## sulphotsumoite (Bi3Te2S), Br_Te (6-fold site), 1 of 12 replaced
rVV10 results
substitutional energy: -0.7 eV

## Nb3In (110) surface (space group P4/mmm, no. 123), 12.0-Å-thick slab
DFT-r2SCAN results
computed E_gap: 0.0 eV
measured: bulk Nb3In (Pm-3n): band gap 0 eV (a metal, no gap)

## Cs2SrZn2S4 (space group C2/m), (010) surface, 8.1 Å film
r2SCAN+D3(BJ)-ATM results
γ_surf: 0.6 J/m²

## monoclinic KHO (space group P21/c), Rb-for-K substitution, 1 in 24
DFT (LDA) results
remark: doubtful: it includes the strain energy of another functional's geometry
substitutional energy: 0.1 eV

## Mo3S3Br (space group R-3, no. 148), Va_Br^{0}, pure-element reservoirs, 28-atom supercell
DFT-r2SCAN results
formation energy E_f: 3.2 eV

## Pb6S5Se (space group C2/m, no. 12)
PET-OMAD-S (machine-learned potential) results
cell volume per atom: 26 Å³/atom

## Ti2MnFePt2Al2 (space group P-4m2, no. 115), Co_Fe, 1 of 4 replaced
PET-OMat-S (machine-learned potential) results
substitutional energy: -0.2 eV

## Fe2TlS2 (space group I4/mmm, no. 139)
DFT-PBEsol results
E_form: -0.5 eV atom⁻¹